Formula, Symmetry, System, expt., Theory, Result
SrZrBi, "I4/mmm, tetragonal", spin-restricted, -, r²SCAN, B0 44 GPa
Ti2Ga2Al3Ge, "P-4m2, tetragonal", -, -, r²SCAN, B0 117 GPa
VMo3, "Fm-3m, cubic", (331) slab, -, r²SCAN, E_surf 3.29 J/m^2
LaGdPdTe3, "Cmcm, orthorhombic", -, -, r²SCAN, density 7.52 g/cm3; energy relative to competing phases -10 meV atom⁻¹; cohesive energy 4.65 eV/atom
LiBi3O4Cl2, "Amm2, orthorhombic", -, -, r²SCAN+rVV10, V/N 17.7 Å3/atom
PTeO3F3, "P21/c, monoclinic", -, -, r²SCAN, density 3.68 g/cm3; energy relative to competing phases -4 meV atom⁻¹; cohesive energy 4.25 eV/atom
Li2PtP, "P63/mmc, hexagonal", -, -, r²SCAN, formation energy -0.81 eV/atom
NiTiO3, "C2, monoclinic", -, NiTiO3 (R-3): volume = 10.11 Å³/atom (diffraction), r²SCAN+U, V/N 10.8 Å3/atom
AgPb2BS4, "Amm2, orthorhombic", -, -, HSE, theoretical direct band gap 1.91 eV
LaUSe2, "R-3m, rhombohedral", -, -, GGA-PBE, largest atom-resolved magnetic moment 2.41 μ_B; saturation magnetisation μ_0M_s 0.00 T; absolute DOS spin polarization at EF 0.0 %; E(lowest non-FM order) − E(FM) -6 meV per magnetic atom
BaCdSb, Cmc21, -, -, r²SCAN, formation energy -0.89 eV/atom
Sn2P2S6, P21/c, -, volume = 22.66 Å³/atom (diffraction), r²SCAN+rVV10, V/N 23.0 Å3/atom